First-principles data

[PBEsol] Zr2PdPtSi4 (Pm), m/n superlattice, m = 1, n = 1: mean atomic volume = 15.4 Å³ per atom
[SevenNet-0 (machine-learned potential)] Li2AgAuPd2O4 (Pmm2), 2 + 2 superlattice: ΔEf = -0.67 eV atom⁻¹
[optB88-vdW] PtNiSe2, sheet, two layers, turned 180°, Se over Ni (remark: doubtful): work function = 5.11 eV
[LDA] tetragonal tungstia (P4/nmm) (remark: doubtful: it includes the strain energy of another functional's geometry): ΔEf = -2.50 eV atom⁻¹; vs measured: WO3 (P21/c): formation enthalpy -842.9 kJ/mol
[HSE06] Sb2Se2Te, two-dimensional crystal, 2L, parallel orientation, Se eclipsing Se: calculated band-gap energy = 1.06 eV
[PBE] hexagonal nickel sulphide: ΔEf = -0.27 eV atom⁻¹; vs measured: formation enthalpy -92.8 kJ/mol (NiAs type, 298 K)
[PBEsol] Si6GeCSn4 (P-4m2), m/n superlattice, m = 1, n = 1: average DOS within approximately ±0.4 eV of the Fermi level = 0.218 states/eV per atom
[PBE] ordered Ga0.5Al0.25In0.25Sb (Pmm2), m/n superlattice, m = 2, n = 2: ΔEf = -0.13 eV atom⁻¹
[PBE] titanium(IV) selenide (TiSe2), two-dimensional crystal, 2L, θ = 180°, Se atop Se: CBM depth below vacuum = 5.62 eV
[LDA] europium digermanide (EuGe2) (P6/mmm): mean atomic volume = 21.3 Å³ per atom
[optB88-vdW] HfCoNi (Imma), m/n superlattice, m = 1, n = 1 (remark: doubtful: it includes the strain energy of another functional's geometry): ΔEf = -0.44 eV atom⁻¹
[PBEsol] wurtzite cadmium monosulfide: electron band mass = 0.12 m_0; vs measured: electron mass 0.2 m_e (0 K)
[r²SCAN+D3(BJ)] stannic sulfide (SnS2), two-dimensional crystal, two monolayers in the same orientation, sulfur above tin: calculated minimum direct band gap = 1.993 eV
[PET-OMAD-S (machine-learned potential)] NbSiC2 (P63mc): mean atomic volume = 12.2 Å³ per atom
[PBEsol] ordered Al0.5Ga0.5P (P-4m2), m/n superlattice, m = 4, n = 4: mean atomic volume = 20.3 Å³ per atom
[PBE] ordered TiTa0.5Nb0.5SiGe (Pmm2), m/n superlattice, m = 1, n = 1: mean atomic volume = 16.1 Å³ per atom
[rev-vdW-DF2] molybdenum(IV) selenide (MoSe2), two-dimensional crystal, 2L, parallel orientation, Se eclipsing Se: valence band maximum below the vacuum level = 5.53 eV
[PET-OMAD-S (machine-learned potential)] ZrNbCN (P4mm), m/n superlattice, m = 4, n = 4: mean atomic volume = 11.5 Å³ per atom
[PBEsol+D3(BJ)] BiSbTe3, two-dimensional crystal, 2L, parallel orientation, Te eclipsing Te: CBM depth below vacuum = 4.24 eV
[revPBE] ordered Sr0.5Ca0.5FeO2 (P4/mmm), m/n superlattice, m = 1, n = 1 (remark: doubtful: it includes the strain energy of another functional's geometry): ΔEf = -1.76 eV atom⁻¹
[LDA] SnSeTe, sheet (remark: doubtful): work function = 5.34 eV
[PET-OMAD-S (machine-learned potential)] ZrNbN2 (P4/mmm): mean atomic volume = 11.1 Å³ per atom
[LDA] SnSiCS, two-dimensional crystal, two monolayers in the same orientation, tin above sulfur (remark: doubtful: the gap is so narrow that the bands may be crossed or inverted): calculated band-gap energy = 0.05 eV
[PET-OMat-S (machine-learned potential)] IrNiCu2 (P3m1): mean atomic volume = 12.5 Å³ per atom